Simulation summary

* (010) Ta₃Al surface (space group Cmcm), 9.5 Å film: r²SCAN+rVV10+SOC electronic density of states near the Fermi level (within about 0.2 eV) 0.819 states/eV per atom
* (112̄0) Ag₄Cu₃Al surface (space group R3m), 7.0 Å film: r²SCAN+SOC electronic density of states near the Fermi level (within about 0.2 eV) 0.264 states/eV per atom
* (010) Sr₂ZnAl₃ surface (space group Cm), 11.7 Å film: HSE06 hybrid DFT electronic density of states near the Fermi level (within about 0.2 eV) 0.479 states/eV per atom
* (100) Ta₂Nb surface (space group I4/mmm), 8.2 Å film: HISS+SOC electronic density of states near the Fermi level (within about 0.2 eV) 0.654 states/eV per atom
* MgNb2Rh3 (space group P4/mmm), (101) surface, 11.2 Å film: DFT (PBEsol) electronic density of states near the Fermi level (within about 0.2 eV) 0.759 states/eV per atom
* MnAl₃, slab model of the (100) surface, about 9 Å thick, with Ga for the outermost Al: DFT (PBEsol) electronic density of states near the Fermi level (within about 0.2 eV) 0.522 states/eV per atom, spin polarisation near the Fermi level -2.87 %, max. atomic spin moment ms 2.655 μB
* UIrAl (space group P-62m): r2SCAN meta-GGA electronic density of states near the Fermi level (within about 0.2 eV) 0.810 states/eV per atom, spin polarisation near the Fermi level 30.73 %, max. atomic spin moment ms 1.986 μB [measured: ordered moment 0.93 μB (for U, give or take 0.1, at a low temperature, by neutron diffraction, on a single crystal)]
* (110) MnP-type ZrTe surface, 6.7 Å film: HSE06 hybrid DFT (remark: doubtful: the cells may differ in a second way, such as a distortion that only some of them made, so their differences needn't come from the stated change) electronic density of states near the Fermi level (within about 0.2 eV) 0.469 states/eV per atom
* Ir₄Co, slab model of the (0001) surface, about 11 Å thick ({111} on the underlying cubic axes): MS1 electronic density of states near the Fermi level (within about 0.2 eV) 1.111 states/eV per atom, spin polarisation near the Fermi level -14.12 %, max. atomic spin moment ms 1.731 μB
* (101̄0) Hf₃IrAu₂Al₃ surface (space group P6̄2m), 11.6 Å film: r²SCAN+SOC electronic density of states near the Fermi level (within about 0.2 eV) 0.439 states/eV per atom
* (110) TiFeIrGa surface (space group F4̄3m), 6.3 Å film: r2SCAN meta-GGA (remark: doubtful) electronic density of states near the Fermi level (within about 0.2 eV) 0.683 states/eV per atom, spin polarisation near the Fermi level -43.72 %, max. atomic spin moment ms 2.713 μB
* SrZn2GeSi (space group I4mm): HSE06 hybrid DFT electronic density of states near the Fermi level (within about 0.2 eV) 0.154 states/eV per atom
* (100) Zr₂Zn₃ surface (space group Fdd2), 4.6 Å film: HSE12s electronic density of states near the Fermi level (within about 0.2 eV) 0.725 states/eV per atom
* (010) ordered Zr₀.₅Ti₀.₅MoC₂ surface (space group C2/m), 6.2 Å film: r2SCAN meta-GGA electronic density of states near the Fermi level (within about 0.2 eV) 0.504 states/eV per atom
* YZr4Ru5 (space group P4/mmm), (110) surface, 4.6 Å film: r²SCAN+SOC electronic density of states near the Fermi level (within about 0.2 eV) 0.767 states/eV per atom
* TiMo₂Al₂, slab model of the (100) surface, about 10 Å thick (on the ordered crystal's own axes), with Co for the outermost Al: DFT (PBEsol) electronic density of states near the Fermi level (within about 0.2 eV) 1.008 states/eV per atom, spin polarisation near the Fermi level -11.99 %, max. atomic spin moment ms 1.189 μB
* TaGeSb (space group P4/nmm), (100) surface, 5.6 Å film: HISS+SOC electronic density of states near the Fermi level (within about 0.2 eV) 0.539 states/eV per atom
* Sc₄InC₂S (space group P6̄m2): HSE06 hybrid DFT electronic density of states near the Fermi level (within about 0.2 eV) 0.102 states/eV per atom
* (110) Ir₅Rh surface (space group Amm2), 6.9 Å film: BLYP electronic density of states near the Fermi level (within about 0.2 eV) 1.295 states/eV per atom
* (100) TaNbIn surface (space group I4mm), 6.9 Å film: HSE06 hybrid DFT electronic density of states near the Fermi level (within about 0.2 eV) 0.541 states/eV per atom
* (101̄0) Ti₂GaC MAX phase surface, 10.5 Å film: HSE06 hybrid DFT electronic density of states near the Fermi level (within about 0.2 eV) 0.359 states/eV per atom
* Zr₂TiPdTe₈ (space group Pm), ultrathin sheet, 2 layers: rVV10 electronic density of states near the Fermi level (within about 0.2 eV) 0.404 states/eV per atom
* La2AgAs (space group Cmcm): r2SCAN meta-GGA electronic density of states near the Fermi level (within about 0.2 eV) 0.657 states/eV per atom
* (112̄0) Pd₆AuIn₈ surface (space group R3̄), 7.8 Å film: DFT (PBEsol) electronic density of states near the Fermi level (within about 0.2 eV) 0.422 states/eV per atom
* BaNiRuGe₂ (space group I4̄m2): HSE03 electronic density of states near the Fermi level (within about 0.2 eV) 0.255 states/eV per atom
* (101) NiCuIn₄ surface (space group P4/mmm), 3.6 Å film: HSE06 hybrid DFT electronic density of states near the Fermi level (within about 0.2 eV) 0.428 states/eV per atom
* (010) AgOF surface (space group C2/m), 7.2 Å film: DFT-LDA (remark: doubtful: the cell's symmetry or starting geometry may have kept it from a lower structure) electronic density of states near the Fermi level (within about 0.2 eV) 0.735 states/eV per atom
* (101̄1) MgNi₄P₂ surface (space group R3̄m), 9.7 Å film: r2SCAN meta-GGA electronic density of states near the Fermi level (within about 0.2 eV) 0.563 states/eV per atom
* Ta5Cr (space group Cmmm), (100) surface, 9.2 Å film: r2SCAN meta-GGA electronic density of states near the Fermi level (within about 0.2 eV) 1.129 states/eV per atom
* (010) Ir₂Pt surface (space group Cmcm), 11.6 Å film: r2SCAN meta-GGA electronic density of states near the Fermi level (within about 0.2 eV) 1.031 states/eV per atom
* (100) orthorhombic VIr surface, 11.5 Å film: r2SCAN meta-GGA electronic density of states near the Fermi level (within about 0.2 eV) 1.023 states/eV per atom
* (0001) Ba₂Ca₇ surface (space group P3̄1m), 9.7 Å film: DFT-LDA electronic density of states near the Fermi level (within about 0.2 eV) 1.797 states/eV per atom